Calculated properties

barium-doped Hf₀.₅Zr₀.₅O₂ in the polar Pca2_1 phase, Ba on 3.12% of cation sites with compensating V_O on 1.56% of O sites, stress-free, one quasi-random Zr16Hf15BaO63 cell
functional: LDA
remark: not checked against measurements
lattice constant a: 5.217 Å
lattice constant b: 4.999 Å
lattice constant c: 5.041 Å

Mg-Si co-doped h-BN-like AlN (16.7% Mg, 16.7% Si of cation sites), constrained to be planar, stress-free, one quasi-random Al32Mg8Si8N48 cell
functional: PBEsol
remark: not checked against measurements
lattice constant a: 3.316 Å
lattice constant c: 4.147 Å

wurtzite-type AlN with magnesium substituted on 16.7% and tantalum on 8.33% of the cation sites, (0001) film at -3% biaxial strain, one quasi-random Al36Mg8Ta4N48 cell
functional: r2SCAN+rVV10
remark: not checked against measurements
lattice constant a: 3.084 Å
lattice constant c: 5.133 Å

wurtzite-type AlN with zinc substituted on 8.33% and vanadium on 4.17% of the cation sites, stress-free, one quasi-random Al42Zn4V2N48 cell
functional: HSE06
remark: not checked against measurements
lattice constant a: 3.121 Å
lattice constant c: 4.995 Å

wurtzite AlN with Mg on 16.7% of the cation sites and Zr on 16.7% of the cation sites, (0001) film at -1% biaxial strain, one quasi-random Al32Mg8Zr8N48 cell
functional: PBEsol
remark: not checked against measurements
lattice constant a: 3.218 Å
lattice constant c: 5.089 Å

superlattice of alternating rutile TiO₂ and ZrO₂ layers in the (001) orientation, 3 and 3 cation planes in turn, stress-free, space group Amm2, the ideal rutile cell's axes a ≤ b
functional: r2SCAN+rVV10
remark: not checked against measurements
lattice constant a: 4.728 Å
lattice constant b: 4.728 Å
lattice constant c: 3.112 Å
volume per formula unit: 34.78 Å³
largest deviation of a cell angle from 90°: 0.6 degrees

LaPd₂Si₂ (space group I4/mmm, #139)
functional: PBEsol
lattice constant a: 4.2423 Å
lattice constant c: 9.9042 Å
expt.: a = 4.284, c = 9.862 Å (ThCr2Si2-type tetragonal, powder X-ray diffraction)

wurtzite GaN with Lu on 16.7% of the cation sites, (0001) film at -1% biaxial strain, one quasi-random Ga40Lu8N48 cell
functional: r2SCAN
remark: not checked against measurements
lattice constant a: 3.240 Å
lattice constant c: 5.282 Å

wurtzite AlN with Hf on 4.17% of the cation sites and C on 4.17% of the anion sites, stress-free, one quasi-random Al46Hf2C2N46 cell
functional: LDA
remark: not checked against measurements
lattice constant a: 3.124 Å
lattice constant c: 4.926 Å

manganese-doped Hf₀.₅Zr₀.₅O₂ in the polar Pca2_1 phase, Mn on 6.25% of cation sites with compensating V_O on 3.12% of O sites, stress-free, one quasi-random Hf15Zr15Mn2O62 cell
functional: HSE06
remark: not checked against measurements
lattice constant a: 5.248 Å
lattice constant b: 5.043 Å
lattice constant c: 5.099 Å

a (101) superlattice of rutile TiO2 and SnO2, 1 and 1 cation planes in turn, stress-free, space group Pc, the ideal rutile cell's axes
functional: r2SCAN+rVV10
remark: not checked against measurements
lattice constant a: 4.652 Å
lattice constant b: 4.679 Å
lattice constant c: 3.092 Å
volume per formula unit: 33.66 Å³
largest deviation of a cell angle from 90°: 0.1 degrees

In-doped layered hexagonal Al₀.₇₅Sc₀.₂₅N (8.33% of cation sites, layers held flat), stress-free, one quasi-random Al32Sc12In4N48 cell
functional: PBEsol
remark: not checked against measurements
lattice constant a: 3.437 Å
lattice constant c: 4.314 Å